First-principles data

γ-titanium aluminide (P4/mmm, tetragonal), at a pressure of 15 GPa / vdW-DF-cx / density of electronic states g(E) within roughly 0.2 eV on either side of the Fermi level 0.844 states/eV per atom / mean carrier speed at the Fermi energy 3.922 10⁵ m/s / orientationally averaged unscreened plasma frequency 5.305 eV / intraband plasma frequency ω<sub>p</sub> (E ∥ ab) 5.474 eV / ħω_p,c 4.948 eV / orientation-averaged ρλ product 7.922 10⁻¹⁶ Ω m²
RuNbN (P4/nmm, tetragonal) / r2SCAN / cell volume per atom 12.7 Å3/atom
NaCl-type calcium selenide / GLLB-SC / electron band mass 0.40 mₑ
Mg<sub>3</sub>ZnO<sub>4</sub> (Pm-3m, cubic), under biaxial strain of -2% in the (001) plane / PBE / electron band mass 0.28 mₑ
antifluorite Na2Se (Fm-3m), +1% biaxial strain in the (110) plane / PBEsol / calculated minimum direct band gap 1.919 eV
Ru<sub>2</sub>GeSi (Fm-3m, cubic) / LDA / calculated energy gap 0.00 eV [observed: RuSi0.5Ge0.5 (alloy, P213): band gap = 0.2 eV (electrical transport)]
rocksalt titanium carbide, under biaxial strain of +2.4% in the (001) plane / MACE-MPA-0 (machine-learned potential) / cell volume per atom 10.6 Å3/atom [observed: unstrained TiC (Fm-3m): volume = 10.13 Å³/atom (diffraction)]
Sr<sub>2</sub>ZnN<sub>2</sub> (I4/mmm, tetragonal), at a pressure of 10 GPa / PBEsol / cell volume per atom 16.7 Å3/atom [observed: Sr2ZnN2 (I4/mmm) at ambient pressure: volume = 19.24 Å³/atom (diffraction)]
ScYAlN3 (P3m1) / PET-MAD-S 1.6 (machine-learned potential) / Voigt–Reuss–Hill shear modulus 121.9 GPa / Young's modulus (Voigt–Reuss–Hill average) 300.8 GPa / elastic modulus C<sub>11</sub> 356.7 GPa / elastic modulus C<sub>12</sub> 124.2 GPa / elastic modulus C<sub>13</sub> 78.63 GPa / elastic modulus C<sub>33</sub> 422.7 GPa
NaCl-type barium selenide, under biaxial strain of +0.5% in the (001) plane / PBEsol / calculated density 5.051 g/cm³ / ⟨d<sub>NN</sub>⟩ 3.274 Å / smallest first-neighbour distance of selenium 3.274 Å / distance from selenium to the furthest atom in its first coordination sphere 3.295 Å / strain perpendicular to the (001) plane -0.146 % [observed: unstrained BaSe (cubic, Fm-3m): density = 5.02 g/cm³ (298 K)]
RuCuAl<sub>2</sub> (P4/mmm, tetragonal) / PBEsol / unit-cell parameter a 3.039 Å / c 5.650 Å / calculated density 6.954 g/cm³ / ⟨d<sub>NN</sub>⟩ 2.561 Å
ScPb<sub>3</sub>Se<sub>4</sub> (Pm-3m, cubic) / vdW-DF-cx (remark: doubtful: it includes the strain energy of another functional's geometry) / E<sub>f</sub> -0.74 eV per atom
YRh<sub>3</sub>Ga (Pm-3m, cubic) / PBEsol / compression modulus 140 GPa
ZnO (F-43m), -1.2% uniaxial strain along [110] / PBEsol / cell volume per atom 11.7 Å3/atom [observed: unstrained ZnO (P63mc): volume = 11.90 Å³/atom (298 K, diffraction)]
NiTi<sub>2</sub> (P-3m1, trigonal) / MEAM (force field) / cell volume per atom 15.0 Å3/atom [observed: NiTi2 (Fd-3m): volume = 15.11 Å³/atom (diffraction)]
L12 PdPt<sub>3</sub> / PBEsol / Voigt–Reuss–Hill shear modulus 72.49 GPa / Young's modulus (Voigt–Reuss–Hill average) 199.8 GPa / maximum zone-centre phonon frequency ω<sub>max</sub> of the modelled cell 213.6 cm^-1 / ΔH<sub>mix</sub> from the Fm-3m end members Pd and Pt -26.07 meV atom⁻¹ / Poisson's ratio (Voigt–Reuss–Hill average) 0.378 / longitudinal sound speed in the polycrystalline material 4.370 km/s
Al<sub>4</sub>AsBi<sub>3</sub> (P-4m2, tetragonal), with the lattice vectors of Al<sub>4</sub>AsSb<sub>3</sub> / PBEsol / ⟨d<sub>NN</sub>⟩ 2.599 Å / mean distance between the bismuth site and the 4 closest atoms 2.665 Å
Ruddlesden-Popper strontium orthotitanate (I4/mmm, tetragonal), under biaxial strain of -3% in the (001) plane / PBE / hole conductivity effective mass (directional harmonic mean) 1.399 mₑ
Li<sub>3</sub>Ga<sub>2</sub> (R-3m, rhombohedral) / r2SCAN / density of electronic states g(E) within roughly 0.2 eV on either side of the Fermi level 0.177 states/eV per atom / orientationally averaged unscreened plasma frequency 5.705 eV / intraband plasma frequency ω<sub>p</sub> (E ∥ ab) 5.860 eV / ħω_p,c 5.383 eV / orientation-averaged ρλ product 15.55 10⁻¹⁶ Ω m² / in-plane ρ<sub>0</sub> × λ (⊥ c) 14.71 10⁻¹⁶ Ω m²
D022 TaGa<sub>3</sub> / PBE / density of electronic states g(E) within roughly 0.2 eV on either side of the Fermi level 0.220 states/eV per atom / mean carrier speed at the Fermi energy 3.734 10⁵ m/s
α-thallium / MS2 / calculated energy gap 0.00 eV [observed: band gap = 0 eV (a metal, no gap)]
MoWSi4 (Cmmm) / PBE (remark: doubtful) / density of electronic states g(E) within roughly 0.2 eV on either side of the Fermi level 0.085 states/eV per atom
TaNbC2 (P-6m2) / PBEsol (remark: doubtful) / phonon contribution to the basal-plane electrical resistivity at 300 K 69.42 micro-ohm cm / 300 K lattice-scattering resistivity along c 107.9 micro-ohm cm / electron-phonon coupling constant λ 2.018 / electron mean free path at 300 K 1.083 nm
Ga<sub>2</sub>AlSb<sub>3</sub> (P3m1, trigonal) / PBEsol / calculated density 5.107 g/cm³ / ⟨d<sub>NN</sub>⟩ 2.651 Å / unit-cell parameter a 4.337 Å / c 10.61 Å / mean distance between the antimony site and the 4 closest atoms 2.655 Å
AlBP<sub>2</sub> (P-4m2, tetragonal), under biaxial strain of -1.5% in the (110) plane / PBE0@PBE / calculated energy gap 1.81 eV
CaCN<sub>2</sub> (calcium cyanamide) (R-3m, rhombohedral) / PBEsol (remark: without LO-TO splitting) / top zone-centre optical mode 2074 cm^-1 [observed: highest zone-centre phonon = 2031 cm⁻¹ (powder, IR absorption)]
InB<sub>2</sub>P<sub>3</sub> (I-4m2, tetragonal) / PET-OMAD-S (machine-learned potential) / cell volume per atom 15.3 Å3/atom
CdPbSnSe<sub>3</sub> (P3m1, trigonal), with the lattice vectors of MgPbSnSe<sub>3</sub> / PBEsol / ⟨d<sub>NN</sub>⟩ 2.895 Å / mean distance between the cadmium site and the 6 closest atoms 2.828 Å
Ti2CGe MAX phase (P63/mmc), +1% biaxial strain in the (0001) plane / PBEsol / cell volume per atom 13.2 Å3/atom
TaO (tantalum monoxide) (Pm-3m, cubic) / PET-OMAD-S (machine-learned potential) / compression modulus 269 GPa
In<sub>2</sub>NSb (R3m, rhombohedral) / PBE / calculated energy gap 0.00 eV
ε-zirconium dihydride (I4/mmm, tetragonal), at a pressure of 10 GPa / PET-OMAD-S (machine-learned potential) / Voigt–Reuss–Hill shear modulus 35.60 GPa / Young's modulus (Voigt–Reuss–Hill average) 99.68 GPa / elastic modulus C<sub>11</sub> 247.0 GPa / elastic modulus C<sub>12</sub> 131.8 GPa / elastic modulus C<sub>13</sub> 143.1 GPa / elastic modulus C<sub>33</sub> 182.7 GPa